Computed values

According to PBEsol, stannite-type Cu$_2$CdSnTe$_4$ (biaxial ε$_∥$ = +2.4%, (110) plane) has an average volume per atom of 30.2 Å³/atom.
According to PET-MAD-S 1.6 (machine-learned potential), cubic CuInSn (F-43m, No. 216) ([100] axis strained uniaxially by +2%) has an average volume per atom of 21.5 Å³/atom.
At the HSE06 level, monoclinic TaNO (C2/m, No. 12) (biaxial ε$_∥$ = -0.8%, (100) plane) shows an average volume per atom of 13.3 Å³/atom. In the lab, unstrained TaNO (C2/m) shows a volume of 13.51 Å³/atom (diffraction).
According to r2SCAN, rhombohedral ordered SnS$_{0.2}$Se$_{0.6}$Te$_{0.2}$ (R3m, No. 160) (1 GPa) (remark: doubtful: the cell's symmetry or starting geometry may have kept it from a lower structure) has an average volume per atom of 27.1 Å³/atom.